Computed values

According to DFT-PBE, rhombohedral H₃B₇O₉ (R3) has a volume of 27.5 Å³/atom. As measured, FeOCl (Pmmn) has a volume of 16.47 Å³/atom (diffraction). According to r²SCAN+rVV10, orthorhombic iron oxychloride (FeOCl) (Pca2₁) has a volume of 19.8 Å³/atom. According to r²SCAN+rVV10, monoclinic NbTeSeBr₂ (C2/m) has a volume of 27.5 Å³/atom. According to DFT-r2SCAN, tetragonal NaMgPt₂Zn₄ (P4/mmm) has a volume of 15.0 Å³/atom. At the r²SCAN+U level, triclinic V₈O₉ (P-1) shows a volume of 10.2 Å³/atom. According to r²SCAN+U+rVV10, CrVF5 (C2/c) has a volume of 12.1 Å³/atom. At the r²SCAN+U+rVV10 level, Cs2MnF5 (Cmc21) shows a volume of 21.0 Å³/atom. At the DFT-r2SCAN level, Ni2RhAl3 (P4/mmm) shows a volume of 12.3 Å³/atom. Measurements on LiSiBO4 (I-4) find a volume of 9.29 Å³/atom (diffraction). According to DFT-r2SCAN, trigonal LiSiBO₄ (P3₁21) has a volume of 9.9 Å³/atom. According to DFT-r2SCAN, tetragonal SrMgPH (P4/nmm) has a volume of 19.6 Å³/atom. At the r²SCAN+U+rVV10 level, trigonal Fr₂MnFeCl₆ (P-3m1) shows a volume of 28.2 Å³/atom. At the DFT-PBE level, monoclinic YCu₅S₄ (C2/m) (without spin polarization) shows a volume of 17.3 Å³/atom. According to DFT-r2SCAN, monoclinic Be₃SiO₅ (P2₁) has a volume of 8.5 Å³/atom. At the r²SCAN+U level, Na2Fe3SbO8 (P4332) shows a volume of 12.0 Å³/atom. At the DFT-r2SCAN level, tetragonal Ta₅Ni₄Os₃ (P4/mmm) shows a volume of 14.4 Å³/atom. As measured, NdFe4P12 (Im-3) has a volume of 14.00 Å³/atom (diffraction). According to DFT-PBE, filled skutterudite NdFe₄P₁₂ has a volume of 14.0 Å³/atom. According to DFT-r2SCAN, Y2MgRu3 (R-3m) has a volume of 18.7 Å³/atom. According to r²SCAN+rVV10, trigonal CsBi₂F₇ (P-3m1) has a volume of 15.9 Å³/atom. According to DFT-r2SCAN, rhombohedral Nd₂Fe₁₄Co₃C₃ (R-3m) has a volume of 12.8 Å³/atom. According to DFT-PBE, YCuPb (P63mc) has a volume of 22.9 Å³/atom. At the DFT-r2SCAN level, monoclinic VMnB₈ (P2/m) shows a volume of 7.4 Å³/atom. At the r²SCAN+rVV10 level, hexagonal U₃VSb₅ (P6₃/mcm) shows a volume of 25.1 Å³/atom. According to DFT-PBE, monoclinic LaLu(BO₃)₂ (P2₁/m) has a volume of 12.0 Å³/atom. In experiments on Hg(IO3)2 (P21), the volume is 15.78 Å³/atom (diffraction). At the r²SCAN+D4 level, Hg(IO3)2 (P21) shows a volume of 15.7 Å³/atom. At the DFT-r2SCAN level, Ca4Pd3Si13 (P4mm) shows a volume of 17.8 Å³/atom. According to r²SCAN+rVV10, KCuMoS4 (I-4) has a volume of 23.8 Å³/atom. In experiments on La2Pd2Pb (P4/mbm), the volume is 24.87 Å³/atom (diffraction). According to DFT-r2SCAN, tetragonal La₂Pd₂Pb (P4/mbm) has a volume of 25.3 Å³/atom. At the DFT-PBE level, orthorhombic titanium(III) oxyfluoride (TiOF) (Pmmn) shows a volume of 13.2 Å³/atom. According to DFT-r2SCAN, cubic Zr₃Pt₂Ga (Fd-3m) has a volume of 18.8 Å³/atom. According to r²SCAN+rVV10, EuCO3 (R-3c) has a volume of 14.0 Å³/atom. At the DFT-r2SCAN level, orthorhombic SrRh₅Si₃ (Cmcm) shows a volume of 16.6 Å³/atom. According to r²SCAN+U, Mn3AuO6 (P2/m) has a volume of 12.2 Å³/atom.